Benchmark for Na2Mn2(C2O4)3·2H2O (P21/c)

Volume. Calculations give 11.44 Å³/atom with r2SCAN+U+rVV10. Measurements give 11.80 Å³/atom (130 K, diffraction).